Li2AgAuP4 (P1, No. 1), 2:2 superlattice
functional: r²SCAN
remark: doubtful: it includes the strain energy of another functional's geometry
E_form: -0.33 eV atom⁻¹

SrCeN2 (R-3m)
functional: HSE
average volume per atom: 16.8 Å^3/atom
experimental value: volume = 17.00 Å³/atom (diffraction)

SrGeO3 (Pm-3m)
functional: GGA-PBEsol
E_form: -2.35 eV atom⁻¹

Ga2SSe2 (I41md, No. 109)
functional: PBEsol+D3(BJ)
remark: doubtful: it includes the strain energy of another functional's geometry
E_form: -0.55 eV atom⁻¹

Ni2SnSb (Amm2, No. 38)
functional: GGA-PBEsol
electronic density of states near the Fermi level (within about 0.4 eV): 0.487 states/eV per atom

MgCN2 (R-3m)
functional: HSE
hole effective mass (harmonic mean over directions): 1.108 mₑ

MgCdScN (P2/m, No. 10), 1:1 superlattice
functional: HSE
E_form: 0.03 eV atom⁻¹

YbPtPb2 (P4/mmm)
functional: GGA-PBEsol
remark: doubtful: two programs disagree under PBEsol
electronic density of states near the Fermi level (within about 0.4 eV): 0.445 states/eV per atom

MgTe (Fm-3m)
functional: optB88-vdW
average volume per atom: 27.2 Å^3/atom
experimental value: MgTe (P63mc): volume = 33.00 Å³/atom (diffraction)

ordered Mg0.5Cd0.5Te (P4/mmm, No. 123), 1:1 superlattice
functional: TPSS
589 nm reflectivity: 38.37 %
n at 589 nm: 4.151
k at 589 nm: 0.637
n at 193 nm: 1.294
k at 193 nm: 2.382

Li2MnBr2Cl2 (Cmmm, No. 65), 1:1 superlattice
functional: HSE06+BSE
Eb^exc of the direct-exciton ground state: 1.155 eV
photon energy of the first optically allowed exciton resonance: 4.868 eV
refractive index at λ = 589 nm from the Bethe–Salpeter equation: 1.876

Sc2Cu4Al3Ga3 (P6/mmm, No. 191), 1:1 superlattice
functional: r2SCAN-L
electronic density of states near the Fermi level (within about 0.4 eV): 0.312 states/eV per atom

LaScW2Fe2 (Pmna), 2 + 2 superlattice
functional: SevenNet-0 (machine-learned potential)
remark: doubtful: it relaxed to a cell whose proportions differ from the given one's by over 8%
E_form: 0.01 eV atom⁻¹

ZrTiSSe3 (Cm, No. 8)
functional: r2SCAN+D3(BJ)
E_form: -1.49 eV atom⁻¹

Ni2AlB2 (Cmmm, No. 65)
functional: RPA@r2SCAN
E_form: -0.17 eV atom⁻¹

RbScSeS (Pm, No. 6), 1:1 superlattice
functional: HSE
ρ_calc: 3.856 g/cm3
mean NN distance: 2.826 Å
cell length a: 6.791 Å
lattice parameter b: 3.921 Å
unit-cell edge length c: 8.129 Å
conventional unit-cell parameter β: 106.1 °

GdInAl2 (P4/mmm, No. 123)
functional: GGA-PBEsol
net magnetic moment μ: 1.74 μ_B/atom

SrH2S2, sheet, two layers, turned 180°, H over H
functional: HSE12s
theoretical direct band gap: 4.777 eV

Rh6IrPt (P4/mmm, No. 123), 1:1 superlattice
functional: HSE
remark: doubtful: it includes the strain energy of another functional's geometry
E_form: -0.02 eV atom⁻¹

LaYIr2As2 (Imm2, No. 44), 1:1 superlattice
functional: r²SCAN
ρ_calc: 9.963 g/cm3
mean NN distance: 2.660 Å
cell length a: 4.093 Å
lattice parameter b: 4.131 Å
unit-cell edge length c: 15.02 Å
mean interatomic distance between lanthanum and its 12 nearest neighbouring atoms: 3.204 Å

SnTeSe (P3m1), 3 + 3 superlattice
functional: rev-vdW-DF2
average volume per atom: 28.4 Å^3/atom

Ru2Ni4Al2C (P4/mmm, No. 123)
functional: PET-OMat-S (machine-learned potential)
C44: 109.4 GPa
highest Γ-point phonon frequency of the simulation cell: 691.5 cm^-1
Poisson's ratio (Voigt–Reuss–Hill average): 0.306
vL (polycrystal): 6.203 km s⁻¹
polycrystalline transverse sound velocity: 3.280 km s⁻¹
θD^el: 480.1 K

EuAgAs (P63/mmc)
functional: SOGGA11
spin polarization near EF: 97.29 %
max. atomic spin moment ms: 6.539 Bohr magnetons

MoFePt2 (P4/mmm, No. 123)
functional: PET-OMat-S (machine-learned potential)
bulk modulus K: 213 GPa